DFT results

Compound & Symmetry & Case & Method & Remark & Result & observed \\
\hline
Na & Im$\bar{3}$m & - & revPBE & - & volume 38.3 Å³ per atom & volume 39.49 Å³/atom (293 K, diffraction) \\
ordered In$_{0.25}$Ga$_{0.75}$As & Cc & - & PBE & doubtful: it includes the strain energy of another functional's geometry & energy of formation -0.29 eV per atom & - \\
N$_3$Nb$_2$Ti & P4/mmm & - & revPBE & - & density of states within about 0.4 eV of the Fermi level 0.480 states/eV per atom & - \\
ordered InSe$_{0.5}$S$_{0.5}$ & - & sheet, +1.5% biaxial strain in its plane & PBEsol & - & energy relative to the unstrained cell 3.274 meV/atom; mean in-plane stress, positive in tension 1.060 N/m & - \\
rocksalt HfN & - & - & r2SCAN & - & volume 11.5 Å³ per atom & volume 11.53 Å³/atom (diffraction) \\
CNa$_2$O$_3$ & P6$_3$/mmc & +1.5% biaxial strain in the (0001) plane & PBE & - & energy relative to the unstrained cell 1.888 meV/atom; mean in-plane stress, positive in tension 1.706 GPa & - \\
AlO$_3$Y & R$\bar{3}$c & +2.25% biaxial strain in the (0001) plane & SevenNet-0+D3(BJ) (machine-learned potential) & - & volume 10.5 Å³ per atom & unstrained AlO3Y (P63/mmc): volume 12.34 Å³/atom (diffraction) \\
ordered Ge$_{0.9}$Si$_{0.1}$ & R3m & - & GFN1-xTB (tight binding) & without LO-TO splitting & top optical phonon 312 cm⁻¹ & - \\
ordered Mg$_{0.75}$Zn$_{0.25}$O & P3m1 & - & PBEsol & - & mean electron mass 0.30 electron masses & - \\
Al$_4$Ga$_3$N$_8$Y & Pm & - & PET-MAD-S 1.6 (machine-learned potential) & - & energy of formation -1.20 eV per atom & - \\
CoNi$_2$Pd$_3$ & Amm2 & - & PBEsol & - & volume 12.7 Å³ per atom & - \\
O$_2$Pt & - & sheet & PBE & - & mean electron mass 1.56 electron masses & - \\
BeSc3PS4 & P-43m & - & revTPSS & - & hole mass (harmonic mean over directions) 1.135 m_e & - \\
Al$_2$Dy & Fd$\bar{3}$m & - & PBEsol & - & net moment 1.62 μB per atom & saturation moment per atom 2.9 μB (MgCu2 type (C15), 0 K) \\
stishovite (O$_2$Si) & - & - & PBE & doubtful: the differences between the cells may be largely numerical noise or rounding & mean electron mass 0.42 electron masses & O2Si (amorphous): electron mass 0.5 m_e (film, tunnelling effective mass, thermally grown thin oxide, Fowler-Nordheim tunnelling) \\
rutile VO2 & P42/mnm & +2% uniaxial strain along [100], other dimensions held & LDA & - & net moment 0.29 μB per atom & - \\
S$_3$Sb$_2$ & C2/m & +3% biaxial strain in the (001) plane & PBE+D3(BJ) & - & lowest optical phonon at the zone centre (negative if imaginary) 32.31 cm⁻¹ & - \\
CoFe & R-3m & - & PBE & - & density of states within about 0.4 eV of the Fermi level 1.162 states/eV per atom; spin polarisation near the Fermi level -46.67 %; largest spin moment on one atom 2.550 μB & Fe0.5Co0.5 (alloy): ordered moment 2.9 μB (for Fe, neutron diffraction) \\
ordered Ca$_{0.5}$Ba$_{0.5}$SnO$_3$ & P4/mmm & - & MACE-MPA-0 (machine-learned potential) & - & elastic constant C44 69.53 GPa; Poisson's ratio (Hill average) 0.262; longitudinal speed of sound in a polycrystal 6.417 km/s; transverse speed of sound in a polycrystal 3.642 km/s; elastic Debye temperature 499.7 K & - \\
Cs2NaAlF6 & Fm-3m & - & PBE & - & mean electron mass 0.47 electron masses & - \\
AuMgPd$_6$ & P4/mmm & - & EAM (force field) & - & bulk modulus 151 GPa & - \\
I$_2$Sn & - & sheet, on the lattice of GeI2 & LDA & - & lowest optical phonon at the zone centre (negative if imaginary) 76.26 cm⁻¹ & - \\
HSeY & P$\bar{6}$m2 & +0.5% biaxial strain in the (0001) plane & PET-OMat-S (machine-learned potential) & - & energy relative to the unstrained cell 0.551 meV/atom; mean in-plane stress, positive in tension 1.061 GPa & - \\
La$_3$Si$_2$ & P4/mbm & - & PBEsol & - & density of states within about 0.2 eV of the Fermi level 1.147 states/eV per atom & - \\